First-principles data

[PET-OMat-S+D3(BJ) (machine-learned potential)] orthorhombic SiSe2 (Ibam), -1.5% biaxial strain in the (100) plane: lowest optical phonon at the zone centre (negative if imaginary) = 60.19 cm⁻¹
[PET-MAD-S 1.6 (machine-learned potential)] cubic Ag2O: volume = 18.0 Å³/atom; vs experimental value: volume 17.50 Å³/atom (diffraction)